compound & space group & case & functional & remark & result & experiment \\
\hline
Ru9Pt & P-6m2, no. 187 & - & PET-MAD-S 1.6 (machine-learned potential) & - & volume per atom 13.7 Å^3/atom & - \\
VMoN2 & R-3m, no. 166 & - & PET-OMat-S (machine-learned potential) & - & bulk elastic modulus 295 GPa & - \\
Sn2Si4C3Ge3 & P3m1 & - & r2SCAN+rVV10 & - & volume per atom 17.4 Å^3/atom & - \\
willemite-II silicon nitride & - & under biaxial strain of -1% in the (001) plane & r²SCAN & - & calculated E_g (direct) 4.896 eV & unstrained Si3N4 (Fd-3m): band gap 5.05 eV \\
Cu2As2O7 & C2 & -2% biaxial strain in the (100) plane & GGA-PBE & not the ground state & magnetic moment per atom 0.17 Bohr magnetons per atom & - \\
BaMgBiCl & P4/nmm, no. 129 & at 1.5 GPa & GGA-PBEsol & - & cell parameter a 5.532 Å; cell parameter along the c axis 8.784 Å; ρ 5.017 g cm⁻³; mean nearest-neighbour distance 2.694 Å; shortest Ba–neighbor distance in the first coordination shell 3.015 Å; maximum distance from Ba to its first-shell neighbors 3.597 Å & - \\
BaHfNi4Al6 & P6/mmm, no. 191 & under biaxial strain of +1.2% in the (0001) plane & GGA-PBEsol & - & density of states N(E) averaged over approximately E_F ± 0.4 eV 0.609 states/eV per atom; ΔE vs. the undeformed cell 2.748 meV atom⁻¹; mean biaxial stress (tension positive) 2.177 GPa & - \\
PdZnAl4 & I422, no. 97 & (100) plane strained biaxially by +2.4%, remaining dimensions unchanged & LDA & - & density of states N(E) averaged over approximately E_F ± 0.2 eV 0.382 states/eV per atom & - \\
SnSi7 & Pm, no. 6 & - & GGA-PBEsol & doubtful: the gap is so narrow that the bands may be crossed or inverted & calculated E_g (direct) 0.158 eV & - \\
CuAu-ordered GaAlN2 & - & - & GW (G0W0@PBEsol) & - & calculated E_g (direct) 4.511 eV & - \\
ZrC & P63/mmc & - & PET-OMat-S (machine-learned potential) & - & volume per atom 13.1 Å^3/atom & ZrC (Fm-3m): volume 12.98 Å³/atom (298 K, diffraction) \\
potassium tetrafluoroaurate (KAuF4) & I4/mcm, no. 140 & - & HSE06@PBE & - & calculated E_g (direct) 4.540 eV & - \\
magnesium sulfide (MgS) & P63mc, no. 186 & - & GGA-PBEsol & - & volume per atom 22.5 Å^3/atom & MgS (Fm-3m): volume 17.61 Å³/atom (diffraction) \\
CdZn2Te3 & Cm & Cm order with 44% unlike pairs & GGA-PBE & - & calculated band gap 0.76 eV & - \\
CuAlCl2Br2 & Cm & +1% uniaxial strain along [010] & PBE+D3(BJ) & doubtful & harmonic mean of the directional hole effective masses 2.913 m0 & - \\
InGaAs2 & Pmmn, no. 59 & - & GGA-PBEsol & - & ρ 5.672 g cm⁻³; mean nearest-neighbour distance 2.541 Å; cell parameter a 4.245 Å; unit-cell parameter b 5.618 Å; cell parameter along the c axis 8.211 Å; average distance from the As site to its 3 nearest neighbors 2.602 Å & - \\